First-principles data

LDA gives GaAl2SbAs2 (space group I-4m2) a harmonic average of the effective mass of holes over crystal directions of 0.158 m₀.

r2SCAN predicts that GaAlAs2 (space group P3m1) (with the lattice vectors of GaAlP2) has a harmonic average of the effective mass of holes over crystal directions of 0.250 m₀.

As measured, unstrained MoS2 (2H, P63/mmc) has a hole mass of 0.8 m_e (in the basal plane, 20 K, ARPES). GLLB-SC gives 3R-MoS2 (under +2.25% shear between [0001] and [11-20]) a harmonic average of the effective mass of holes over crystal directions of 0.693 m₀.

PBEsol gives Sn3GeO8 (space group P2) (remark: doubtful) a harmonic average of the effective mass of holes over crystal directions of 2.398 m₀.

PBEsol+D3(BJ) predicts that Ge3Si3N8 (space group Pm) (-0.5% uniaxial strain along [001]) has a harmonic average of the effective mass of holes over crystal directions of 1.162 m₀.

AM05 gives Ba3SrTa2O9 (space group P-3m1) (+1% isotropic strain within the (11-20) plane) a harmonic average of the effective mass of holes over crystal directions of 1.775 m₀, an energy relative to the unstrained structure of 1.749 meV atom⁻¹ and a mean biaxial stress (tension positive) of 1.728 GPa.

PBE predicts that W3MoSe6Te2 (space group Pm) has a harmonic average of the effective mass of holes over crystal directions of 0.951 m₀.

PBE gives spinel Hf3N4 (remark: doubtful) a harmonic average of the effective mass of holes over crystal directions of 0.659 m₀.

mBJ gives h-BN (space group P63/mmc) (at 1.5 GPa) (remark: doubtful) a harmonic average of the effective mass of holes over crystal directions of 1.308 m₀.

PBEsol predicts that SnSiC2 (space group P63mc) (under +1.5% shear between [1-100] and [0001]) has a harmonic average of the effective mass of holes over crystal directions of 0.483 m₀, an energy relative to the unstrained structure of 0.833 meV atom⁻¹ and a shear stress component of 1.356 GPa.

PBE+U gives cubic PbTiO3 a harmonic average of the effective mass of holes over crystal directions of 0.436 m₀.

WC gives Ba4TiSnO8 (space group C2/m) (remark: doubtful) a harmonic average of the effective mass of holes over crystal directions of 1.671 m₀.

PBEsol predicts that InAlSn2O6 (space group R3) (+1% biaxial (0001) strain at constant perpendicular cell length) has a harmonic average of the effective mass of holes over crystal directions of 2.230 m₀, an energy relative to the unstrained structure of 2.591 meV atom⁻¹ and a mean biaxial stress (tension positive) of 3.750 GPa.

PBE+D3 predicts that AlB5N6 (space group P-62m) (uniaxially strained by -3% along [1-100]) has a harmonic average of the effective mass of holes over crystal directions of 1.091 m₀.

LDA predicts that Hf2TiSiO8 (space group I-4m2) has a harmonic average of the effective mass of holes over crystal directions of 5.853 m₀.

PBEsol gives MgLaYO4 (space group I4mm) (remark: doubtful) a harmonic average of the effective mass of holes over crystal directions of 1.650 m₀.